- bismuth sulfochloride (BiSCl) (space group P6₃mc): HSE06 theoretical E_gap 2.33 eV [expt.: BiSCl (SbSI type, Pnma): band gap = 1.89 eV]
- barium manganese arsenide (BaMn₂As₂) (space group I4/mmm): PBE theoretical E_gap 0.11 eV [expt.: band gap = 0.86 eV (single crystal, infrared transmission)]
- Eu₂Ir₉B₆ (space group P6/mmm): r2SCAN theoretical E_gap 0.00 eV
- molybdenum disulfide (MoS₂) (space group R3̄m): HSE06 theoretical E_gap 1.57 eV